Calculated properties

| compound | symmetry | method | result | observed |
|---|---|---|---|---|
| trigonal diantimony trioxide | P31c | PBEsol | calculated smallest direct gap 1.659 eV | Sb2O3 (Pccn): band gap 3.32 eV (powder, UV-Vis diffuse reflectance) |
| monoclinic BiRhCl6 | C2 | HSE06+D3(BJ) | volume 25.9 Å³/atom | - |